{"formula": "ZrTaSi₂", "sg": "No. 166", "xc": "PBE", "mean density of states in a window of roughly ±0.4 eV centred on E_F [states/eV per atom]": 0.513}
{"formula": "quartz-type GeO₂", "xc": "r2SCAN+D3(BJ)", "remark": "doubtful: it includes the strain energy of another functional's geometry", "formation energy [eV/atom]": -1.77, "experiment": "formation enthalpy -132.6 kcal/mol (hexagonal)"}
{"formula": "rocksalt CeS (110)", "case": "film thickness 7.9 Å", "xc": "WC", "work function φ [eV]": 2.15, "experiment": "CeS (phase not stated): work function 3.95 eV (1700 K, thermionic emission)"}
{"formula": "3C-SiC", "sg": "No. 216", "xc": "optB88-vdW", "average volume per atom [Å^3/atom]": 10.5, "experiment": "volume 10.35 Å³/atom (diffraction)"}
{"formula": "PdSn₄ (001)", "sg": "No. 68", "case": "film thickness 6.5 Å", "xc": "PBE", "mean nearest-neighbour distance [Å]": 2.669, "film thickness t from the outermost nuclear positions [Å]": 4.893, "shortest nearest-neighbor distance [Å]": 2.659}
{"formula": "diamond-cubic Ge", "sg": "Fd-3m", "xc": "PBEsol", "cell length a [Å]": 5.672, "mass density [g/cm3]": 5.288, "mean nearest-neighbour distance [Å]": 2.456, "average distance from Ge to its 4 nearest neighbors [Å]": 2.456, "experiment": "a = 5.657 Å (fcc lattice), density 5.32 g/cm³ (α)"}
{"formula": "Mg3S2Te", "sg": "P31m", "xc": "PBEsol", "average volume per atom [Å^3/atom]": 25.7}
{"formula": "Na₈Tl₂ClF₇Br₂", "sg": "No. 6", "xc": "LDA", "remark": "doubtful: it includes the strain energy of another functional's geometry", "formation energy referenced to the R3̄m phases of Na₄TlCl₄Br and Na₄TlF₄Br [meV atom⁻¹]": 12.15}